LiSbSe2 (Fd-3m) / r²SCAN+rVV10 / volume per atom 22.8 Å³ per atom
NiAs-type CrTe / r²SCAN / volume per atom 23.8 Å³ per atom [lab value: volume = 21.31 Å³/atom (diffraction)]
HfTa6O12 (Imm2) / r²SCAN / volume per atom 12.2 Å³ per atom
ScTeSe4 (C2/m) / vdW-DF3-opt2 / volume per atom 25.6 Å³ per atom